First-principles data

MgAl2ZrO6 (space group P4/mmm, No. 123)
functional: PW91
volume: 9.8 A^3/atom

ordered PtSn0.5Si0.5 (space group Pmn21, No. 31)
functional: r²SCAN
volume: 17.3 A^3/atom

Ti3In (space group Pm-3m, No. 221)
functional: GGA-PBEsol
volume: 17.3 A^3/atom

WMoSTe2Se (space group Pmn21, No. 31), (010) biaxial strain, ε = +3.6%
functional: PBE+D3(BJ)
volume: 22.5 A^3/atom

Pt5PdGe2Si (space group Amm2, No. 38), 9 GPa
functional: r²SCAN
volume: 14.5 A^3/atom

KO3Br (space group R3m), +0.8% uniaxial strain along [1-100]
functional: PET-OMat-S (machine-learned potential)
volume: 19.0 A^3/atom
expt.: unstrained KO3Br (R3m): volume 16.95 Å³/atom (diffraction)

RuCo2MnNi4 (space group P-4m2, No. 115)
functional: PET-OMat-S (machine-learned potential)
volume: 11.5 A^3/atom

Zr3CN2 (space group P-3m1)
functional: rVV10
volume: 12.7 A^3/atom

ordered InP0.2As0.8 (space group I-4, No. 82), uniaxial strain ε = -2% along [100]
functional: PBE+D3(BJ)
volume: 27.8 A^3/atom

zincblende Sn0.5Ge0.5, 6 GPa
functional: r²SCAN
volume: 26.3 A^3/atom

gallium arsenide (space group P63/mmc, No. 194)
functional: GGA-PBEsol
volume: 18.9 A^3/atom
expt.: GaAs (F-43m): volume 22.59 Å³/atom (diffraction)

fcc silver
functional: LDA
volume: 16.0 A^3/atom
expt.: volume 16.87 Å³/atom (diffraction)

Pb2HfSnO6 (space group I4/m, No. 87)
functional: GGA-PBE
volume: 14.2 A^3/atom

hexagonal lanthanum chloride, (0001) biaxial strain, ε = -0.8%
functional: CHGNet 0.3.0 (machine-learned potential)
volume: 27.3 A^3/atom

beta-tin nitride
functional: SevenNet-l3i5+D3(BJ) (machine-learned potential)
volume: 17.0 A^3/atom

ScPb2NbO6 (space group Pmm2, No. 25), uniaxial strain ε = +0.8% along [010]
functional: GGA-PBEsol
volume: 13.7 A^3/atom